C$_{14}$H$_{10}$ [No. 4], at a pressure of 3 GPa by r2SCAN+D3(BJ) => a-axis length 7.811 Å, unit-cell edge length b 5.603 Å, unit-cell parameter c 8.907 Å, volumetric mass density 1.525 g cm⁻³, mean nearest-neighbour distance 1.133 Å, min. C–1NN distance 1.076 Å [measured: C14H10 (P21): a = 8.458, b = 6.164, c = 9.482 Å (synchrotron powder X-ray diffraction, on the paper's own axes)]